DFT results

Formula  Symmetry  System  measured  Functional  Remark  Result
LaRu2AsP  I4mm  -  -  GGA-PBEsol  -  volume 17.6 Å³/atom
Sr2Pd3ZnGe4  P-4m2  +1% uniaxial deformation along [001]  -  PET-OMat-S (machine-learned potential)  -  volume 20.5 Å³/atom
PdAu5Ga2Bi2  P3m1  -  -  LDA  -  calculated band gap 0.00 eV
Pb4SeSTe2  I-4  -  -  HSE  -  calculated band gap 0.97 eV
L12 ZrPt3  Pm-3m  -  -  GGA-PBEsol  -  calculated band gap 0.00 eV
C28H30O2S2  P-1  under 4 GPa pressure  -  rVV10  doubtful: the cell isn't fully relaxed; without LO-TO splitting  highest zone-center phonon frequency 3161 cm-1
Ag2SnSSe2  Cmc21  -  -  SOGGA  -  volume 25.3 Å³/atom
ZnCN2  R-3m  -  -  WC  doubtful  hole mass (harmonic mean over directions) 0.879 m_e
AuZnGa2  Cmcm  -  -  PET-MAD-S 1.6 (machine-learned potential)  -  formation energy -0.10 eV/atom
CsAuSe2  P4/mbm  at 1.5 GPa  -  GW (G₀W₀@r²SCAN)  -  calculated band gap 2.12 eV
Z-phase NbCrN  -  +0.5% uniaxial deformation along [110]  -  rMS-RPBEl  -  density of states within about 0.2 eV of the Fermi level 0.369 states/eV per atom; energy relative to the unstrained cell 0.504 meV/atom; uniaxial stress, positive in tension 3.145 GPa
As4Al2NSb5  Pm  -  -  PBEsol+D3(BJ)  -  density of states within about 0.4 eV of the Fermi level 0.260 states/eV per atom
Au3Bi3Te5Se  Cm  -  -  HISS  doubtful: the cells may differ in a second way, such as a distortion that only some of them made, so their differences needn't come from the stated change  calculated smallest direct gap 1.142 eV
PrSCl  P4/nmm  under +3.6% shear between [110] and [001]  -  HSE  -  largest spin moment on one atom 1.906 μB
C4HN5  P21/c  -  volume 12.72 Å³/atom (200 K, diffraction)  PET-OMAD-S+D3(BJ) (machine-learned potential)  -  volume 12.0 Å³/atom
Cd2ZnS2Te  P3m1  uniaxial strain ∥ [1-100]: +1.5%, transverse dimensions constant  -  GGA-PBEsol  -  energy relative to the unstrained cell 1.013 meV/atom; uniaxial stress, positive in tension 1.115 GPa